Simulation summary

compound; space group; system; method; remark; result; lab value
Ge7Si9; Cm; neutral Si vacancy (site 7 of 9), 48-atom cell; r²SCAN; -; calculated gap between filled and empty levels 0.000 eV; -
MnPdO₄; #14; Pt-for-Pd substitution (Pt_{Pd}), 1 out of 6; HSE06; -; "calculated widest gap near the Fermi level 1.190 eV; calculated gap between filled and empty levels 1.190 eV; net spin moment of the cell 0.000 μB; largest spin moment on one atom 2.671 μB"; -
Cu₂SiS₃; #43; (010)-oriented surface, slab thickness = 5.5 Å; HSE06; -; calculated smallest direct gap 1.655 eV; bulk Cu2SiS3 (Cc): band gap 2.56 eV (powder)
NiAgF₂; #166; (11-20)-oriented surface, slab thickness = 5.8 Å; AM05; doubtful: it includes the strain energy of another functional's geometry; surface energy 0.7 J/m²; -
Ti5Zn4Al; P4/mmm; (110) surface, 4.0 Å film; PBEsol; -; magnetic moment 0.5 μB per atom; -
ordered PtS₀.₅Se₁.₅; -; neutral Se monovacancy (V_{Se}) (site 1 of 6) in a sheet, simulation box of 36 atoms; HSE06; -; "calculated widest gap near the Fermi level 0.928 eV; calculated gap between filled and empty levels 0.928 eV"; -
Ba₃In₂O₅Se; #123; P-for-Se substitution (P_{Se}), 1 out of 4; r²SCAN; -; substitution energy 3.2 eV; -
Pd₆NiAl₂; #69; (001)-oriented surface, slab thickness = 12.0 Å; PBEsol; -; density of states within about 0.2 eV of the Fermi level 0.656 states/eV per atom; -
Ca2Rh6B; Fm-3m; (111) surface, 9.3 Å film; LDA; -; work function 4.3 eV; -
Pt₅Zn; #123; -; PBEsol; -; lowest optical phonon at the zone centre (negative if imaginary) 48.81 cm⁻¹; -
TiVO₃; #161; -; PBEsol; not the ground state; largest spin moment on one atom 1.093 μB; -
BaAu₂P₄; #70; Pb-for-P substitution (Pb_{P}), 1 out of 16; vdW-DF2; doubtful: it includes the strain energy of another functional's geometry; substitution energy 1.1 eV; -